Simulation summary

rhombohedral GaO3Ru (R-3) was studied in SevenNet-0 (machine-learned potential) (remark: without LO-TO splitting), where its highest zone-center phonon equals 619 cm-1. Within PET-OMat-S (machine-learned potential), cubic MoZn12 (Im-3) (remark: without LO-TO splitting) is found to have a highest zone-center phonon of 215 cm-1. orthorhombic Cd6SSe2Te3 (Pmm2) was studied in GGA-PBEsol (remark: without LO-TO splitting), where its highest zone-center phonon equals 260 cm-1. rhombohedral BrCN (R3m) was studied in rVV10 (remark: without LO-TO splitting), where its highest zone-center phonon equals 2158 cm-1. Measurements on BrCN (Pmmn) find a highest zone-centre phonon of 2190 cm⁻¹ (polycrystal, 78 K, Raman). tetragonal ordered Sr0.8Ba0.2S (I4/mmm) was studied in PET-OMat-S (machine-learned potential) (remark: without LO-TO splitting), where its highest zone-center phonon equals 257 cm-1. ZrNbSi2As2 (P4mm) was studied in PET-OMAD-S (machine-learned potential) (remark: without LO-TO splitting), where its highest zone-center phonon equals 368 cm-1. Hg3Zn2Te5 (R-3m) was studied in PET-OMAD-S (machine-learned potential) (remark: without LO-TO splitting), where its highest zone-center phonon equals 121 cm-1. orthorhombic AlB2Ni2 (Cmmm) was studied in MACE-MPA-0 (machine-learned potential) (remark: without LO-TO splitting), where its highest zone-center phonon equals 820 cm-1. Within MACE-MPA-0+D3(BJ) (machine-learned potential), triclinic C11H12FIN4O3 (P1) (P = 1 GPa) (remark: without LO-TO splitting) is found to have a highest zone-center phonon of 3627 cm-1. Within PET-OMat-S (machine-learned potential), Pd3Pt2Ni3 (R3m) (remark: without LO-TO splitting) is found to have a highest zone-center phonon of 247 cm-1. tetragonal AlCrFe2 (P4/mmm) was studied in r²SCAN (remark: without LO-TO splitting), where its highest zone-center phonon equals 401 cm-1. Ru8Cu (I4/mmm) was studied in PET-OMat-S (machine-learned potential) (remark: without LO-TO splitting), where its highest zone-center phonon equals 233 cm-1. Within LDA, B2 MgY (remark: without LO-TO splitting) is found to have a highest zone-center phonon of 234 cm-1. monoclinic LaLu3O9Y2 (Cm) was studied in MACE-MPA-0 (machine-learned potential) (remark: without LO-TO splitting), where its highest zone-center phonon equals 590 cm-1. rhombohedral MgPb2S5Sn2 (R3m) was studied in MACE-MPA-0 (machine-learned potential) (remark: without LO-TO splitting), where its highest zone-center phonon equals 266 cm-1. Within PET-OMat-S (machine-learned potential), FeMo4CoAl6 (Amm2) (remark: without LO-TO splitting) is found to have a highest zone-center phonon of 413 cm-1. Within GGA-PBEsol, monoclinic Br2H4K3Rb3 (C2) (remark: without LO-TO splitting) is found to have a highest zone-center phonon of 619 cm-1. Ca4AgSnN2 (Amm2) was studied in PET-OMAD-S (machine-learned potential) (remark: without LO-TO splitting), where its highest zone-center phonon equals 470 cm-1. tetragonal MnPt7 (I4/mmm) was studied in PET-OMat-S (machine-learned potential) (remark: without LO-TO splitting), where its highest zone-center phonon equals 198 cm-1. Within PET-OMat-S (machine-learned potential), trigonal C6HfMo2Si3 (P3m1) (remark: without LO-TO splitting) is found to have a highest zone-center phonon of 806 cm-1. Within BLYP, tetragonal NiPdSn4 (P4/mmm) (remark: without LO-TO splitting) is found to have a highest zone-center phonon of 143 cm-1. Within rVV10, monoclinic C18H8N4O2 (P21/c) (P = 1 GPa) (remark: without LO-TO splitting) is found to have a highest zone-center phonon of 3144 cm-1. Within MACE-MPA-0 (machine-learned potential), tetragonal Co4NiPd4 (I4/mmm) (remark: without LO-TO splitting) is found to have a highest zone-center phonon of 228 cm-1. tetragonal Co2CuZr3 (P4/mmm) was studied in MACE-MPA-0 (machine-learned potential) (remark: without LO-TO splitting), where its highest zone-center phonon equals 172 cm-1. orthorhombic Ba6CdIn3Zn2 (Immm) was studied in PET-OMat-S (machine-learned potential) (remark: without LO-TO splitting), where its highest zone-center phonon equals 90 cm-1. rhombohedral AlO6ScY2 (R-3) (-0.8% uniaxial strain parallel to [0001]) was studied in GGA-PBEsol (remark: without LO-TO splitting), where its highest zone-center phonon equals 719 cm-1. Within GGA-PBEsol, orthorhombic AuHg2InS4 (Pmn21) (remark: without LO-TO splitting) is found to have a highest zone-center phonon of 348 cm-1. Within r2SCAN+D3(BJ)-ATM, monoclinic BrI3Mg4S2 (Cm) (remark: without LO-TO splitting) is found to have a highest zone-center phonon of 335 cm-1. Within LDA, rhombohedral AsBrSr2 (R-3m) (remark: without LO-TO splitting) is found to have a highest zone-center phonon of 164 cm-1. LuFeSi (P-62m) was studied in GGA-PBEsol (remark: without LO-TO splitting), where its highest zone-center phonon equals 358 cm-1. Within rVV10, triclinic C7H7Cl2CuN7 (P-1) (P = 1.5 GPa) (remark: doubtful: the cell isn't fully relaxed; without LO-TO splitting) is found to have a highest zone-center phonon of 3114 cm-1. trigonal Hg2SeTe3Zn2 (P3m1) was studied in Stillinger-Weber (force field) (remark: without LO-TO splitting), where its highest zone-center phonon equals 272 cm-1.